Task: estimate the MEAM (force field) result for the (101) surface of MnFe2Ni3 (P4/mmm) (4.8 Å film).
Answer: surface energy σ 2.03 J/m²

Task: estimate the HSE06+D3(BJ) result for a neutral Te vacancy (site 1 of 3) in Sb2STe2 (P-1) (30-atom cell).
Answer: calculated max. energy gap near EF 0.497 eV and calculated gap between the highest occupied and lowest unoccupied levels 0.497 eV

Task: estimate the HSE12s result for PdIrBaO6(11-20) (P312, #149) (d_slab = 5.2 Å).
Answer: largest atomic spin magnetic moment 0.698 μB

Q: What does r2SCAN give for a cadmium-for-aluminum substitution (CdAl) (4-fold site) in brownmillerite-type C2A (1/8 substitution)?
A: The a-axis length is 14.90 Å, the b lattice parameter is 5.370 Å, the unit-cell edge length c is 5.205 Å, the ⟨dNN⟩ (dopant site, 4-fold coordination) is 2.124 Å and the relative change in volume per atom is 2.556 %.

Q: What does HSE06 give for Al3PdZr2(10-10) (P6_3/mmc, #194) (d_slab = 13.9 Å)?
A: The calculated energy gap is 0.00 eV.

Task: estimate the HSE06+D3(BJ) result for a neutral vacant niobium site (VNb) (13-fold site) in Nb2Te (P4/nmm, #129) (24-atom supercell, Te-rich conditions) (remark: doubtful: it includes the strain energy of another functional's geometry).
Answer: defect formation energy 1.98 eV

Q: What does HSE06 give for neutral antisite scandium on the tellurium sublattice (ScTe) (site 2 of 3) in Sc4SiTe3 (P2/c, #13) (32-atom simulation cell, with respect to the elemental phases) (remark: doubtful: it includes the strain energy of another functional's geometry)?
A: The defect formation energy is 5.13 eV.

Q: What does HSE06 give for the (100) surface of CaSnO3 (Pnma) (8.5 Å film)?
A: The ionization potential is 7.28 eV.
When CaSnO3 (Pnma) is measured, the ionisation energy is 8.305 eV (film, 12 nm, in situ UPS).

Q: What does r2SCAN give for VRb2F2Br4(101) (I4/mmm, #139) (d_slab = 11.6 Å)?
A: The ionization potential is 6.43 eV.

Q: What does r2SCAN give for neutral antisite platinum on the lanthanum sublattice (PtLa) (14-fold site) in Pt2La3 (R-3, #148) (supercell size: 30 atoms)?
A: The avg. 1NN radial relaxation around the defect (+ outward, − inward) is -0.077 Å and the maximum atomic displacement in the host lattice is 0.362 Å.

Task: estimate the r2SCAN result for Zn2Pt2Ru5Cu (C2, #5).
Answer: average distance from Cu to its 12 nearest neighbors 2.691 Å and average distance from Ru to its 12 nearest neighbors 2.689 Å

Task: estimate the PBEsol result for AlCr(010) (Pnma, #62) (d_slab = 8.3 Å) (remark: doubtful).
Answer: mean NN distance 2.433 Å, film thickness (nucleus to nucleus) 6.773 Å and min. internuclear distance 2.324 Å

Task: estimate the LDA result for Hf2Sb(001) (I4/mmm, #139) (d_slab = 14.2 Å).
Answer: calculated energy gap 0.00 eV

Q: What does PBEsol+SOC give for a neutral vacant indium site (VIn) in Al4GaIn2P7 (Imm2, #44) (supercell size: 28 atoms) (remark: doubtful)?
A: The net spin magnetization integrated over the cell is 1.009 μB.

Q: What does HSE06+D3(BJ) give for a sheet of MoTaS3Se (Pmc2_1, #26) (1 layer thick)?
A: The calculated energy gap is 0.00 eV.

Q: What does HSE06 give for Cl substituting for Te in Zr5Te4 (I4/m) (1 in 12)?
A: The near-Fermi-level density of states (DOS, window half-width ≈ 0.4 eV) is 0.493 states/eV per atom.

Q: What does r²SCAN+D4 give for a neutral vacant copper site (VCu) in Cu2SiSe4 (I-42m, #121) (supercell size: 35 atoms)?
A: The near-Fermi-level density of states (DOS, window half-width ≈ 0.4 eV) is 0.708 states/eV per atom.

Task: estimate the r2SCAN result for ordered BaSe1.5S0.5 (P1, #1).
Answer: enthalpy of formation -1.64 eV atom⁻¹

Task: estimate the PBEsol result for a neutral vacant rhodium site (VRh) in RhNiF6 (R-3, #148) (supercell size: 32 atoms) (remark: doubtful: the moment doesn't fit the electron count, so bands are partly filled on this k-mesh).
Answer: near-Fermi-level density of states (DOS, window half-width ≈ 0.4 eV) 0.761 states/eV per atom, spin polarisation near the Fermi level -49.47 %, net spin magnetization integrated over the cell 8.87 μB and largest atomic spin magnetic moment 1.752 μB

Q: What does HSE06 give for a vanadium-for-titanium substitution in TiZr2Si2 (P4/mbm, #127) (1/6 substitution)?
A: The near-Fermi-level density of states (DOS, window half-width ≈ 0.4 eV) is 0.610 states/eV per atom.

Q: What does r2SCAN give for V3Al (P4/mmm)?
A: The cell volume per atom is 13.7 A^3/atom.

Task: estimate the vdW-DF-cx result for a hafnium-for-calcium substitution (HfCa) (next to 3 Ba, 1 Ca and 4 Sr) in Ca3Sr2Ba2 (R-3m, #166) (1/12 substitution) (remark: doubtful: it includes the strain energy of another functional's geometry).
Answer: energy of substitution 2.34 eV

Task: estimate the HSE06 result for a neutral La-on-Zn antisite in La3ZnO (Imma) (30-atom cell).
Answer: near-Fermi-level density of states (DOS, window half-width ≈ 0.4 eV) 0.556 states/eV per atom

Task: estimate the HSE06 result for Ti2Si(10-10) (P6_3/mmc, #194) (d_slab = 15.2 Å) (remark: doubtful: it includes the strain energy of another functional's geometry).
Answer: surface energy σ 2.59 J/m²

Q: What does r²SCAN+D3(BJ) give for As substituting for S (site 2 of 5) in NbW2S5Te (Cm) (6.67% As)?
A: The near-Fermi-level density of states (DOS, window half-width ≈ 0.4 eV) is 0.435 states/eV per atom.

Task: estimate the r2SCAN result for an iron-for-copper substitution (FeCu) (site 1 of 2) in In2Cu2PdPtZr2 (P-4m2, #115) (1/8 substitution).
Answer: a-axis length 4.605 Å, unit-cell edge length c 6.486 Å, ⟨dNN⟩ (dopant site, 8-fold coordination) 2.809 Å and relative change in volume per atom 0.046 %

Q: What does r2SCAN give for a sodium-for-strontium substitution (NaSr) in strontium dialuminate (C2/c, #15) (1/4 substitution)?
A: The energy of substitution is 5.43 eV.

Task: estimate the PBEsol result for a neutral vacant iodine site (VI) (site 2 of 2) in BiTlNa2I6 (R3, #146) (30-atom simulation cell, with respect to the elemental phases) (remark: doubtful: it includes the strain energy of another functional's geometry).
Answer: defect formation energy 1.97 eV

Task: estimate the HSE06 result for scheelite-type yttrium vanadate(101) (d_slab = 9.1 Å).
Answer: ionization potential 7.00 eV

Task: estimate the PBEsol result for Cu substituting for Mn in MnFePd3Ni3 (P4mm) (1 in 4).
Answer: energy of substitution 0.43 eV

Task: estimate the LDA result for neutral antisite sulfur on the selenium sublattice (SSe) in a sheet of Hf3S3Se2Te (supercell size: 36 atoms).
Answer: ionization potential 5.73 eV

Q: What does PBEsol give for Os4Sb4TeS3 (P1)?
A: The enthalpy of formation is -0.23 eV atom⁻¹.